Computed values

Ga6Al2In4As3Sb9 (space group Cm) by PET-OMat-S (machine-learned potential) -> polycrystalline P-wave velocity 3.911 km s⁻¹, transverse acoustic velocity v_T in polycrystalline form 2.215 km s⁻¹, elastic-constant Debye temperature T_D 235.0 K
Y2HfB6 (space group R-3m) by PBEsol -> polycrystalline P-wave velocity 8.044 km s⁻¹, transverse acoustic velocity v_T in polycrystalline form 5.217 km s⁻¹, elastic-constant Debye temperature T_D 764.4 K
TiWMoNi (space group F-43m) by EAM (force field) -> polycrystalline P-wave velocity 5.254 km s⁻¹, transverse acoustic velocity v_T in polycrystalline form 2.672 km s⁻¹, elastic-constant Debye temperature T_D 359.2 K
fcc platinum by EAM (force field) -> polycrystalline P-wave velocity 4.111 km s⁻¹, transverse acoustic velocity v_T in polycrystalline form 1.700 km s⁻¹, elastic-constant Debye temperature T_D 231.8 K [experimental value: longitudinal speed of sound = 4.08 km/s (polycrystal), transverse speed of sound = 1730 m/s (293 K), Debye temperature = 225 K (fcc, 298 K)]
In2Al3GaSb2As4 (space group C2) by PET-OMAD-S+D3(BJ) (machine-learned potential) -> polycrystalline P-wave velocity 4.370 km s⁻¹, transverse acoustic velocity v_T in polycrystalline form 2.283 km s⁻¹, elastic-constant Debye temperature T_D 257.8 K
Al3InS6 (space group R3) by PBEsol -> polycrystalline P-wave velocity 6.653 km s⁻¹, transverse acoustic velocity v_T in polycrystalline form 3.593 km s⁻¹, elastic-constant Debye temperature T_D 454.0 K
Ge5C3 (space group P-43m) by GFN1-xTB (tight binding) -> polycrystalline P-wave velocity 6.267 km s⁻¹, transverse acoustic velocity v_T in polycrystalline form 3.570 km s⁻¹, elastic-constant Debye temperature T_D 475.8 K
AgTe3 (space group Im-3m) by PET-OMAD-S (machine-learned potential) -> polycrystalline P-wave velocity 3.386 km s⁻¹, transverse acoustic velocity v_T in polycrystalline form 1.656 km s⁻¹, elastic-constant Debye temperature T_D 183.7 K
SnSi2Ge3 (space group Cmc2_1) by GFN1-xTB (tight binding) -> polycrystalline P-wave velocity 5.166 km s⁻¹, transverse acoustic velocity v_T in polycrystalline form 2.697 km s⁻¹, elastic-constant Debye temperature T_D 309.7 K
YHfNi4 (space group F-43m) by vdW-DF-C09 -> polycrystalline P-wave velocity 5.238 km s⁻¹, transverse acoustic velocity v_T in polycrystalline form 2.744 km s⁻¹, elastic-constant Debye temperature T_D 380.6 K
cubic perovskite strontium titanate by SevenNet-0 (machine-learned potential) -> polycrystalline P-wave velocity 7.756 km s⁻¹, transverse acoustic velocity v_T in polycrystalline form 4.463 km s⁻¹, elastic-constant Debye temperature T_D 639.8 K [experimental value: longitudinal speed of sound = 8.03 km/s (perovskite structure, polycrystal), transverse speed of sound = 4.77 km/s (perovskite, isotropic aggregate), Debye temperature = 515 K (from heat capacity below 9 K, on a single crystal)]
zinc-blende AlP (space group F-43m) by WC -> polycrystalline P-wave velocity 7.901 km s⁻¹, transverse acoustic velocity v_T in polycrystalline form 4.429 km s⁻¹, elastic-constant Debye temperature T_D 534.1 K [experimental value: Debye temperature = 687 K (300 K)]